Computed values

SCAN+rVV10 run on NbCoGa2 in P4/mmm finished: calculated VBM–CBM gap = 0.0 eV
r²SCAN+rVV10 run on InB3P2Sb2 in C2 finished: V/N = 18 Å³/atom
r²SCAN+rVV10 run on lead zinc telluride PbZnTe2 in P3m1 finished: lattice parameter a = 4.329 Å, c-axis length = 16.93 Å, ρ = 6.379 g cm⁻³, ⟨dNN⟩ = 2.756 Å
SevenNet-0 (machine-learned potential) run on hexagonal β-CuCNS finished: formation enthalpy = 0.1 eV per atom
HISS run on Li3NbSe2Te2 in Cmm2 (remark: without LO-TO splitting) finished: highest-frequency Γ mode without LO–TO splitting = 400 cm⁻¹
PET-OMAD-S (machine-learned potential) run on TiCs2Cl4Br2 in C2/m finished: lowest zone-center optical phonon frequency (negative if imaginary) = 37.71 cm⁻¹
GGA-PBEsol run on LaHf2Hg3In6 intermetallic in C2/m finished: Debye characteristic temperature from elastic data = 207.7 K
GGA-PBEsol run on Zn2AlBiO6 in R3, -3% biaxial strain in the (11-20) plane finished: lowest zone-center optical phonon frequency (negative if imaginary) = 125.4 cm⁻¹
GGA-PBEsol run on Mg2ZrTiO6 in C2/m finished: calculated minimum direct band gap = 2.265 eV
DFT-LDA run on NiSn intermetallic in P63/mmc finished: N(E) within ~0.4 eV of EF = 0.493 states/eV per atom
PET-OMat-S (machine-learned potential) run on wakefieldite (yttrium orthovanadate) finished: average κL at 300 K = 7.012 W/(m·K), κL (⊥ c, 300 K) = 5.860 W/(m·K), lattice thermal conductivity parallel to c (300 K) = 9.316 W/(m·K), average lattice thermal conductivity of the isotopically pure crystal at 300 K = 7.024 W/(m·K) [expt.: thermal conductivity = 7 W/(m K) (single crystal, along a, undoped, approximate literature average), thermal conductivity = 8.9 W/(m K) (in the basal plane, 295 K, quasi-one-dimensional flash method), thermal conductivity = 9.5 W/(m K) (single crystal, along c, undoped, approximate literature average)]
HISS run on Cd2YPO6 in R-3 finished: bulk modulus B0 = 208 GPa